Calculated properties

Crystal; Space group; Case; Method; Remark; Result; expt.
Al2CS; R-3m; neutral S-on-Al antisite, 28-atom cell; DFT (PBE); -; mean density of states in a window of roughly ±0.4 eV centred on EF 0.093 states/eV per atom; -
gadolinium aluminate; R-3c; -; HSEsol; -; net magnetization 1.4 μB/atom; -
orthorhombic palladium monosilicide; -; (100) surface plane, 5.6 Å film; DFT (PBE); -; "avg. NN distance rNN 2.423 Å; film thickness (nucleus to nucleus) 4.508 Å; closest atom–atom distance 2.420 Å"; -
ordered Si0.125Ge0.875; P-43m; -; GFN1-xTB (tight binding); -; bulk modulus B 69 GPa; -
N2O6Zn; Pa-3; -; HSE06@PBE; -; "calculated largest energy gap near the Fermi level 5.543 eV; calculated E_gap (HOMO-LUMO) 5.543 eV"; -
In5Al3P2Sb6; Pm; neutral In-on-Sb antisite (site 4 of 6), 32-atom cell, from the pure elements; DFT (PBEsol); doubtful; formation enthalpy 1.4 eV; -
cubic diamond (carbon); -; -; DFT (PBE); -; calculated energy gap 4.3 eV; band gap 5.4 eV (diamond, 0 K)
ordered Sn0.5Ge0.5Se0.5Te0.5; Pmc2_1; isolated sheet, 3 layers; DFT-LDA; doubtful; ionization energy 4.6 eV; -
ordered In0.5Ga0.5Se; P3m1; -; vdW-DF-C09; doubtful: it includes the strain energy of another functional's geometry; ΔEf -0.5 eV atom⁻¹; -
boron nitride; F-43m; (110) surface plane, 10.2 Å film; PBE0@PBE; -; electron affinity χ 3.3 eV; BN (cubic, F-43m): electron affinity -0.3 eV
ordered Al0.3In0.5Ga0.2As0.4Sb0.6; Pm; -; r2SCAN meta-GGA; -; "crystallographic density Dx 5.152 g cm⁻³; avg. NN distance rNN 2.619 Å; lattice parameter a 7.556 Å; unit-cell edge length b 4.376 Å; lattice constant c 17.96 Å; conventional-cell β 98.02 °"; -
ordered Ta0.75Nb0.25S1.75Se0.25; P3m1; neutral S-site vacancy (site 7 of 7), 36-atom cell, from the pure elements; DFT-LDA; doubtful: it includes the strain energy of another functional's geometry; formation enthalpy 2.8 eV; -
AsGa3Sb2; P3m1; substitutional Sn impurity at the Sb site (site 1 of 2), under +3% of biaxial strain in the (0001) plane ({111} on the underlying cubic axes), 1 in 8; DFT (PBE); -; mean density of states in a window of roughly ±0.4 eV centred on EF 0.146 states/eV per atom; -
CoSiV; F-43m; (110) surface plane, 5.7 Å film; DFT (PBEsol); -; E_vac − EF 4.5 eV; -
germanium carbide; R-3m; (11-20) surface plane, 6.5 Å film; DFT (PBE); -; "avg. NN distance rNN 1.720 Å; film thickness (nucleus to nucleus) 5.267 Å; closest atom–atom distance 1.323 Å"; -
S5SeZr3; -; isolated sheet; DFT (PBEsol); -; "avg. NN distance rNN 2.560 Å; out-of-plane distance between the outermost atoms 3.069 Å; lattice parameter a 6.313 Å; mean separation ⟨d⟩ between zirconium and its 6 closest neighbors 2.568 Å"; -
ordered SrSe0.75S0.25; Pm-3m; -; DFT (PBE); -; calculated energy gap 2.3 eV; -
ordered InSe0.5S0.5; Pmn2_1; (100) surface plane, 4.0 Å film; DFT-LDA; doubtful: it includes the strain energy of another functional's geometry; E_surf 0.3 J m⁻²; -
CoPtSi2; Pmc2_1; -; r2SCAN meta-GGA; -; mean density of states in a window of roughly ±0.4 eV centred on EF 0.224 states/eV per atom; -
ordered MoSe1.4Te0.6; Cm; isolated sheet, 1 layer; PET-OMAD-S+D3(BJ) (machine-learned potential); -; ΔEf -0.4 eV atom⁻¹; -
Cd2AsI; R3m; (11-20) surface, 6.7 Å film; DFT (PBEsol); -; E_surf 0.2 J m⁻²; -
IrSi2Ti; Pmc2_1; -; vdW-DF-cx; -; calculated energy gap 0.0 eV; -
Cl2I2MnPb; P2/m; isolated sheet, 1 layer; DFT (PBE); -; net magnetization 0.8 μB/atom; -
Cl3CsSc; P6_3/mmc; -; PW91; -; mean density of states in a window of roughly ±0.4 eV centred on EF 0.363 states/eV per atom; -
C2GeTi3 MAX phase; -; substitutional As impurity at the Ge site, 1 in 8; MACE-MPA-0 (machine-learned potential); -; substitutional energy -0.3 eV; -
In3AlAs3Sb; Amm2; -; r2SCAN meta-GGA; -; atomic volume 29 Å³ per atom; -
rock-salt MgSe; Fm-3m; (001) surface, 10.9 Å film; r2SCAN meta-GGA; -; calculated smallest direct gap 3.021 eV; bulk MgSe (zinc blende, F-43m): band gap 4.05 eV (300 K)
cobalt antimony sulfide; P2_13; -; DFT-LDA; -; calculated smallest direct gap 0.706 eV; CoSbS (pararammelsbergite type, Pbca): band gap 0.5 eV (thermal gap, from data above 600 K, resistivity vs temperature)
Ge5Si; Imm2; (010) surface plane, 18.2 Å film, hydrogen-capped; DFT (PBE); -; ionization energy 4.4 eV; -
Al4Ir2MoRu2; P3m1; neutral Ru-on-Ir antisite (next to 7 Al and 1 Ru), 36-atom cell, from the pure elements; r2SCAN meta-GGA; -; formation enthalpy 1.3 eV; -
SSeW; P3m1; -; PBE+SOC; -; calculated energy gap 0.5 eV; SSeW (P3m1): optical gap 1.9 eV (film, 1 layer, 0 K, photoluminescence)
vanadium dioxide(R); -; -; DFT (PBE); -; "lattice parameter a 4.586 Å; lattice constant c 2.840 Å; crystallographic density Dx 4.612 g cm⁻³; avg. NN distance rNN 1.923 Å; closest atom–atom distance 1.923 Å"; a = 4.53, c = 2.869 Å (rutile, high-temperature tetragonal phase), density 4.65 g/cm³ (C4 (rutile type))